Computed values

[PBEsol0] SiGe(11-20) slab in P3m1, No. 156, slab thickness 4.0 Å, H-passivated: calculated band-gap energy = 3.46 eV [experimental value: Si0.5Ge0.5 (alloy, amorphous): optical gap = 1.45 eV (film, hydrogenated a-Si,Ge:H, about 50 at.% Ge, glow discharge, Tauc plot)]
[PBE+D3(BJ)] β-NaFeO2-type MgSiN2(010) slab, 6.5 Å thick layer: VBM depth below vacuum = 5.54 eV
[vdW-DF-cx] beta-GaTe (remark: doubtful): density of states within about 0.2 eV of the Fermi energy = 0.020 states/eV per atom
[GGA-PBEsol] 1T-PdSe2: volume per atom = 19.2 Å^3/atom [experimental value: PdSe2 (Pbca): volume = 21.20 Å³/atom (diffraction)]
[SevenNet-0+D3(BJ) (machine-learned potential)] YSc5In2N8 in R3m, C substituting for N (site 7 of 8), 1 in 24: ΔE_sub = 2.23 eV
[RPBE] CoNiCu, film, in (100) orientation,, thickness ≈ 12 Å, indexed as {0001} in the underlying hexagonal cell: density of states within about 0.2 eV of the Fermi energy = 1.014 states/eV per atom, spin polarization P close to the Fermi level = -65.28 %, largest local magnetic moment (spin contribution) = 1.767 μB
[r²SCAN+rVV10] 4H-PbI2 in P6_3mc, No. 186, two-dimensional (2D) nanosheet, 1-layer slab: cleavage energy Ecl = 0.18 J/m²
[GGA-PBE] SnHf2SiO8 in Pmmm, No. 47: incompressibility = 209 GPa
[GGA-PBEsol] B1 KH(110) slab, 15.9 Å thick layer: γ_surf = 0.33 J/m²
[GGA-PBEsol] hcp Au: unit-cell parameter a = 2.865 Å, unit-cell parameter c = 4.810 Å, crystallographic density Dx = 19.13 g/cc, mean nearest-neighbour (NN) spacing = 2.865 Å, shortest interatomic distance = 2.865 Å [experimental value: a = 2.9, c = 4.88 Å (diffraction); Au (native gold, Fm-3m): density = 19.3 g/cm³]
[r²SCAN+rVV10] WN in P6_3/mmc, No. 194, tungsten-site manganese (Mn_W) (site 1 of 2), site fraction 1/16 (remark: doubtful: it includes the strain energy of another functional's geometry): ΔE_sub = -0.74 eV
[GGA-PBEsol] LaPtSb in F-43m, neutral La vacancy, 24-atom cell, from the pure elements: E_form = 5.37 eV
[rev-vdW-DF2] SnCuS2 in P4mm, No. 99: volume per atom = 20.0 Å^3/atom
[PET-MAD-S 1.6 (machine-learned potential)] Si3GeP4Br4 in C2 (remark: doubtful: it includes the strain energy of another functional's geometry): ΔHf = -0.07 eV/atom
[GGA-PBEsol] Si5C2Ge3 in Cm, No. 8, germanium-site tin (Sn_Ge) (site 2 of 3), site fraction 1/9: ΔE_sub = 1.17 eV
[GGA-PBEsol] Si2Ge in Pm: density of states within about 0.4 eV of the Fermi energy = 0.313 states/eV per atom